Calculated properties

| Formula | Symmetry | experiment | Theory | Remark | Result |
|---|---|---|---|---|---|
| body-centered cubic molybdenum | - | C44 110 GPa (single crystal, 293 K, ultrasonic), Poisson's ratio 0.31 (polycrystal, 295 K), longitudinal speed of sound 6250 m/s (bcc), transverse speed of sound 3.348 km/s (sample density 10.09 g/cm3), Debye temperature 380 K (bcc, mean value) | PBE | - | elastic modulus C$_{44}$ 102.3 GPa; Poisson's ratio from the Hill-averaged bulk and shear moduli 0.300; aggregate compressional wave velocity V$_P$ 6.426 km s⁻¹; aggregate shear-wave velocity V$_S$ 3.434 km s⁻¹; elastic Debye temperature θ$_D$ 455.6 K |
| Sr$_2$TiCrO$_6$ | P4/mmm | - | PET-OMat-S (machine-learned potential) | - | elastic modulus C$_{44}$ 107.9 GPa; Poisson's ratio from the Hill-averaged bulk and shear moduli 0.254; aggregate compressional wave velocity V$_P$ 7.377 km s⁻¹; aggregate shear-wave velocity V$_S$ 4.237 km s⁻¹; elastic Debye temperature θ$_D$ 612.5 K |
| potassium dichloroargentate | P4/mmm | - | PET-OMat-S (machine-learned potential) | - | elastic modulus C$_{44}$ 7.64 GPa |
| iron | Fm$\bar{3}$m | Fe (Im-3m): Poisson's ratio 0.293 (293 K, soft), longitudinal speed of sound 5960 m/s, or 5.96 km/s (298 K, Armco iron); Fe (cubic): transverse speed of sound 3.23 km/s (0 K); Fe (phase not stated): Debye temperature 470 K (mostly from low-temperature calorimetry) | r2SCAN | doubtful | elastic modulus C$_{44}$ 269.6 GPa; Poisson's ratio from the Hill-averaged bulk and shear moduli 0.255; aggregate compressional wave velocity V$_P$ 7.750 km s⁻¹; aggregate shear-wave velocity V$_S$ 4.442 km s⁻¹; elastic Debye temperature θ$_D$ 683.5 K |
| NaLaBiI | P4/mmm | - | LDA | doubtful | elastic modulus C$_{44}$ 11.01 GPa; Poisson's ratio from the Hill-averaged bulk and shear moduli 0.302; aggregate compressional wave velocity V$_P$ 3.160 km s⁻¹; aggregate shear-wave velocity V$_S$ 1.684 km s⁻¹; elastic Debye temperature θ$_D$ 174.0 K |
| V$_2$IrNiSi$_2$ | R3m | - | PET-OMat-S (machine-learned potential) | - | elastic modulus C$_{44}$ 71.01 GPa; Poisson's ratio from the Hill-averaged bulk and shear moduli 0.306; aggregate compressional wave velocity V$_P$ 6.047 km s⁻¹; aggregate shear-wave velocity V$_S$ 3.199 km s⁻¹; elastic Debye temperature θ$_D$ 433.6 K |
| rock-salt niobium carbide | - | C44 150 GPa (rock salt, single crystal), Poisson's ratio 0.22 (cubic, 293 K), Debye temperature 761 K (calorimetric, per gram-atom basis, average or preferred value, low-temperature heat capacity) | PBE | - | elastic modulus C$_{44}$ 173.4 GPa; Poisson's ratio from the Hill-averaged bulk and shear moduli 0.220; aggregate compressional wave velocity V$_P$ 8.653 km s⁻¹; aggregate shear-wave velocity V$_S$ 5.185 km s⁻¹; elastic Debye temperature θ$_D$ 762.0 K |
| wurtzite beryllium telluride | - | - | PET-OMAD-S (machine-learned potential) | - | elastic modulus C$_{44}$ 34.65 GPa |
| A-gadolinium oxide | - | - | PET-OMat-S+D3(BJ) (machine-learned potential) | - | elastic modulus C$_{44}$ 73.83 GPa |
| Cu$_2$CdZn$_2$O$_5$ | R3m | - | MACE-MPA-0 (machine-learned potential) | - | elastic modulus C$_{44}$ 18.29 GPa; Poisson's ratio from the Hill-averaged bulk and shear moduli 0.399; aggregate compressional wave velocity V$_P$ 5.020 km s⁻¹; aggregate shear-wave velocity V$_S$ 2.061 km s⁻¹; elastic Debye temperature θ$_D$ 295.6 K |
| face-centered cubic palladium | - | C44 71.73 GPa (cubic, single crystal, 300 K) | PBE | - | elastic modulus C$_{44}$ 66.67 GPa |
| NbCu5 | R-3c | - | MACE-MPA-0 (machine-learned potential) | - | elastic modulus C$_{44}$ 27.01 GPa; Poisson's ratio from the Hill-averaged bulk and shear moduli 0.381; aggregate compressional wave velocity V$_P$ 4.863 km s⁻¹; aggregate shear-wave velocity V$_S$ 2.136 km s⁻¹; elastic Debye temperature θ$_D$ 303.2 K |